Calculated properties

When triclinic ordered NbMo0.5W0.5S3Se in P1, No. 1 ((001) in-plane biaxial strain of -3%) is calculated with rev-vdW-DF2, the V/N is 18.1 Å3/atom. We ran SCAN+rVV10 on monoclinic Tl3AgNa2S6 in C2/m, No. 12 ((001) in-plane biaxial strain of +2.25%, no out-of-plane cell relaxation) and found that its energy relative to the unstrained structure is 8.289 meV per atom and its mean in-plane stress σ_∥ (positive = tensile) is 2.660 GPa. When tetragonal MnTi4 in I4/m, No. 87 is calculated with HSE06 hybrid DFT, the average DOS within approximately ±0.2 eV of the Fermi level is 0.744 states/eV per atom, the Voigt–Reuss–Hill shear modulus is 60.45 GPa, the Hill-averaged Young's modulus is 158.4 GPa, the second-order elastic constant C11 is 229.6 GPa, the second-order elastic constant C12 is 108.3 GPa and the second-order elastic constant C13 is 68.93 GPa. We ran r2SCAN0 on LiNbO3-type zinc tin trioxide and found that its calculated minimum direct band gap is 4.520 eV. In experiments on it, the band gap is 3.4 eV. When cubic GaPdIrFe in F-43m, No. 216 is calculated with DFT (PBEsol), the lowest optical phonon frequency at Γ (imaginary shown as negative) is 102.0 1/cm. When Co3Pt2 in P-3m1 (+1.5% biaxial strain in the (0001) plane, other dimensions held) is calculated with DFT (PBEsol) (remark: doubtful), the average DOS within approximately ±0.2 eV of the Fermi level is 1.029 states/eV per atom, the electron spin polarization in an energy window around E_F is -38.68 % and the energy relative to the unstrained structure is 10.66 meV per atom. When Cu2CdSiS4 in Pmn21 (+1.5% biaxial strain in the (010) plane) is calculated with SevenNet-l3i5 (machine-learned potential), the V/N is 19.8 Å3/atom. When unstrained Cu2CdSiS4 (Pmn21) is measured, the volume is 19.24 Å³/atom (diffraction). When Ba2CaSeO6 in Fm-3m is calculated with vdW-DF3-opt2, the V/N is 13.9 Å3/atom. When rhombohedral C3H12InN in R3m, No. 160 (under 3 GPa) is calculated with rVV10 (remark: doubtful), the hole effective mass (harmonic mean over directions) is 1.202 m0. When tetragonal CdBa2F6 in I4/mmm, No. 139 is calculated with HSE06 hybrid DFT, the calculated minimum direct band gap is 6.962 eV. When cubic Cu3LaO4 in Pm-3n, No. 223 is calculated with r2SCAN meta-GGA, the average DOS within approximately ±0.4 eV of the Fermi level is 0.406 states/eV per atom. When triclinic ordered ScSi0.25Ge0.75 in P-1, No. 2 (P-1 ordering, 50% unlike pairs) is calculated with TM (remark: doubtful: it includes the strain energy of another functional's geometry), the E_form is -0.93 eV/atom.